Calculated properties

collapsed tetragonal Ca122; DFT-PBEsol; cell parameter a: 3.936 Å; unit-cell parameter c: 10.20 Å; density: 6.340 g/cm³; average distance from each atom to its closest neighbor: 2.448 Å [expt.: a = 3.872, c = 11.73 Å]
hexagonal close-packed zirconium, P = 4 GPa; DFT-PBEsol; cell parameter a: 3.136 Å; unit-cell parameter c: 5.073 Å; density: 7.011 g/cm³; average distance from each atom to its closest neighbor: 3.116 Å; minimum first-shell distance around Zr: 3.116 Å; longest Zr bond length in the first coordination shell: 3.136 Å [expt.: Zr (hcp, P63/mmc) at ambient pressure: a = 3.22, c = 5.123 Å, density = 6.49 g/cm³ (298 K)]
CsCl-type TiRu; DFT (r2SCAN); cell parameter a: 3.070 Å; density: 8.546 g/cm³; average distance from each atom to its closest neighbor: 2.659 Å; average distance d_avg from Ti to the 8 nearest atoms: 2.659 Å [expt.: a = 3.06 Å]
wurtzite zinc oxide (P6_3mc, No. 186), uniaxial strain ∥ [0001]: +1.5%; DFT-PBEsol; cell parameter a: 3.215 Å; unit-cell parameter c: 5.294 Å; density: 5.704 g/cm³; average distance from each atom to its closest neighbor: 1.972 Å; minimum first-shell distance around Zn: 1.972 Å; longest Zn bond length in the first coordination shell: 1.979 Å [expt.: unstrained ZnO (P63mc): a = 3.249, c = 5.206 Å; unstrained ZnO (hexagonal, P63mc): density = 5606 kg/m³ (293 K)]
Ga2AlAs2Sb (I-4m2); DFT (r2SCAN); cell parameter a: 4.128 Å; unit-cell parameter c: 17.43 Å; density: 4.897 g/cm³; average distance from each atom to its closest neighbor: 2.504 Å
zircon-type lutetium phosphate (I4_1/amd, No. 141); DFT-PBEsol; cell parameter a: 6.796 Å; unit-cell parameter c: 5.952 Å; density: 6.524 g/cm³; average distance from each atom to its closest neighbor: 1.665 Å [expt.: a = 6.798, c = 5.961 Å (zircon), density = 6.53 g/cm³]
cubic strontium fluoride (Fm-3m, No. 225); DFT-PBEsol; cell parameter a: 5.757 Å; density: 4.372 g/cm³; average distance from each atom to its closest neighbor: 2.493 Å; minimum first-shell distance around F: 2.493 Å; longest F bond length in the first coordination shell: 2.493 Å [expt.: a = 5.78 Å, density = 4.24 g/cm³ (293 K)]
rocksalt titanium carbide (Fm-3m, No. 225); DFT-PBEsol; cell parameter a: 4.293 Å; density: 5.028 g/cm³; average distance from each atom to its closest neighbor: 2.146 Å; minimum first-shell distance around C: 2.146 Å; longest C bond length in the first coordination shell: 2.146 Å [expt.: a = 4.328 Å (rock-salt (B1), diffraction database reference), density = 4.9 g/cm³ (whisker)]
hcp Sc (P63/mmc), -3% uniaxial strain along [0001]; DFT-PBEsol; cell parameter a: 3.297 Å; unit-cell parameter c: 4.929 Å; density: 3.217 g/cm³; average distance from each atom to its closest neighbor: 3.114 Å; minimum first-shell distance around Sc: 3.114 Å; longest Sc bond length in the first coordination shell: 3.297 Å [expt.: unstrained Sc (hcp, P63/mmc): density = 3 g/cm³; unstrained Sc (α, P63/mmc): a = 3.309, c = 5.268 Å (298 K)]
brucite (MgH2O2), P = 1.5 GPa; r2SCAN+D3(BJ); cell parameter a: 3.102 Å; unit-cell parameter c: 4.515 Å; density: 2.574 g/cm³; average distance from each atom to its closest neighbor: 1.184 Å; minimum first-shell distance around Mg: 2.069 Å; longest Mg bond length in the first coordination shell: 2.069 Å [expt.: MgH2O2 (P-3m1) at ambient pressure: a = 3.14, c = 4.76 Å (four-circle X-ray diffraction); MgH2O2 (brucite, P-3m1) at ambient pressure: density = 2.39 g/cm³ (given as specific gravity)]
T2-MgAl2C2 (P-3m1, No. 164); DFT-PBEsol; cell parameter a: 3.375 Å; unit-cell parameter c: 5.772 Å; density: 2.983 g/cm³; average distance from each atom to its closest neighbor: 2.101 Å; minimum first-shell distance around Mg: 2.492 Å; longest Mg bond length in the first coordination shell: 2.806 Å [expt.: a = 3.377 Å]
cooperite (platinum(II) sulfide), P = 16 GPa; DFT (r2SCAN); cell parameter a: 3.329 Å; unit-cell parameter c: 6.118 Å; density: 11.13 g/cm³; average distance from each atom to its closest neighbor: 2.261 Å; minimum first-shell distance around Pt: 2.261 Å; longest Pt bond length in the first coordination shell: 2.261 Å [expt.: PtS (P42/mmc) at ambient pressure: density = 10.04 g/cm³ (298 K); PtS (cooperite, tetragonal, P42/mmc) at ambient pressure: a = 3.47, c = 6.11 Å]
wurtzite AlN (P63mc), at 1.5 GPa; DFT-PBEsol; cell parameter a: 3.108 Å; unit-cell parameter c: 4.975 Å; density: 3.271 g/cm³; average distance from each atom to its closest neighbor: 1.888 Å; minimum first-shell distance around Al: 1.888 Å; longest Al bond length in the first coordination shell: 1.900 Å [expt.: AlN (P63mc) at ambient pressure: a = 3.112, c = 4.982 Å (300 K); AlN (hexagonal, P63mc) at ambient pressure: density = 3.255 g/cm³ (298 K)]
GaBP2 (P3m1, No. 156), P = 1.5 GPa; DFT-PBEsol; cell parameter a: 3.471 Å; unit-cell parameter c: 5.886 Å; density: 3.852 g/cm³; average distance from each atom to its closest neighbor: 2.066 Å; minimum first-shell distance around Ga: 2.239 Å; longest Ga bond length in the first coordination shell: 2.321 Å
body-centered cubic lithium, initial structure: BCC; DFT-PBEsol; cell parameter a: 3.426 Å; density: 0.573 g/cm³; average distance from each atom to its closest neighbor: 2.967 Å; minimum Li–neighbor distance d_min: 2.967 Å [expt.: a = 3.5 Å (bcc, 298 K), density = 0.534 g/cm³ (bc cubic, 293 K)]
rocksalt rubidium iodide; DFT-PBEsol; cell parameter a: 7.300 Å; density: 3.626 g/cm³; average distance from each atom to its closest neighbor: 3.650 Å; average distance d_avg from I to the 6 nearest atoms: 3.650 Å [expt.: a = 7.34 Å (298 K), density = 3.55 g/cm³ (cubic, 298 K)]
rock-salt BaS (Fm-3m), at 2 GPa; DFT-PBEsol; cell parameter a: 6.259 Å; density: 4.589 g/cm³; average distance from each atom to its closest neighbor: 3.129 Å; minimum first-shell distance around S: 3.129 Å; longest S bond length in the first coordination shell: 3.129 Å; volumetric change: -3.851 % [expt.: BaS (Fm-3m) at ambient pressure: a = 6.384 Å; BaS (cubic, Fm-3m) at ambient pressure: density = 4.25 g/cm³ (298 K)]
rhombohedral Al4C3 (R-3m), +2.25% uniaxial strain along [0001]; DFT-PBEsol; cell parameter a: 3.330 Å; unit-cell parameter c: 25.55 Å; density: 2.923 g/cm³; average distance from each atom to its closest neighbor: 1.984 Å; minimum first-shell distance around Al: 1.951 Å; longest Al bond length in the first coordination shell: 2.223 Å [expt.: unstrained Al4C3 (D71, R-3m): a = 3.339, c = 24.996 Å; unstrained Al4C3 (R-3m): density = 2.99 g/cm³ (specific gravity)]
Si2N2O (Cmc21), at 3 GPa; DFT-PBEsol; cell parameter a: 8.870 Å; unit-cell edge length b: 5.462 Å; unit-cell parameter c: 4.830 Å; density: 2.844 g/cm³; average distance from each atom to its closest neighbor: 1.666 Å; minimum first-shell distance around O: 1.630 Å [expt.: Si2N2O (Cmc21): a = 8.871, b = 5.491, c = 4.85 Å (diffraction, on the paper's own axes); Si2N2O (orthorhombic, Cmc21) at ambient pressure: density = 2.81 g/cm³ (theoretical (full) density)]
rocksalt potassium bromide, P = 6 GPa; DFT-PBEsol; cell parameter a: 6.087 Å; density: 3.505 g/cm³; average distance from each atom to its closest neighbor: 3.044 Å; minimum first-shell distance around K: 3.044 Å; longest K bond length in the first coordination shell: 3.044 Å; volumetric change: -19.95 % [expt.: KBr (rock-salt, Fm-3m) at ambient pressure: a = 6.58 Å (powder X-ray diffraction); KBr (rocksalt, Fm-3m) at ambient pressure: density = 2.75 g/cm³]
cubic indium arsenide (F-43m, No. 216), P = 4.5 GPa; DFT-PBEsol; cell parameter a: 5.951 Å; density: 5.979 g/cm³; average distance from each atom to its closest neighbor: 2.577 Å; minimum first-shell distance around As: 2.577 Å; longest As bond length in the first coordination shell: 2.577 Å; volumetric change: -6.589 % [expt.: InAs (F-43m) at ambient pressure: density = 5.66 g/cm³ (given as specific gravity); InAs (cubic, F-43m) at ambient pressure: a = 6.058 Å]
GaAlBAs3 (P3m1), +3% biaxial strain in the (11-20) plane; DFT-PBEsol; cell parameter a: 3.867 Å; unit-cell parameter c: 9.761 Å; density: 4.468 g/cm³; average distance from each atom to its closest neighbor: 2.287 Å; minimum first-shell distance around Al: 2.413 Å; longest Al bond length in the first coordination shell: 2.506 Å
antiperovskite La3InN (Pm-3m); DFT-PBEsol; cell parameter a: 5.064 Å; density: 6.977 g/cm³; average distance from each atom to its closest neighbor: 2.742 Å [expt.: a = 5.102 Å (single crystal, single-crystal diffraction), density = 6.821 g/cm³ (cubic, calculated from X-ray lattice parameter)]
Au2S (Pn-3m); DFT (r2SCAN); cell parameter a: 5.276 Å; density: 9.633 g/cm³; average distance from each atom to its closest neighbor: 2.285 Å [expt.: a = 5.021 Å (diffraction), density = 11 g/cm³ (cubic, 298 K)]